Computed values

1. CuLi (Pm3̄m, cubic): LAK volume 13 Å³ per atom
2. Pt (Fm-3m): PBEsol elastic constant C44 81.07 GPa [experimental value: C44 = 76.5 GPa (fcc)]
3. Ir₄TaScLi₂ (R3̄m, rhombohedral): MACE-MPA-0 (machine-learned potential) bulk modulus 179 GPa
4. 4H-barium ruthenate: CHGNet 0.3.0 (machine-learned potential) volume 14 Å³ per atom [experimental value: BaRuO3 (R-3m): volume = 13.78 Å³/atom (diffraction)]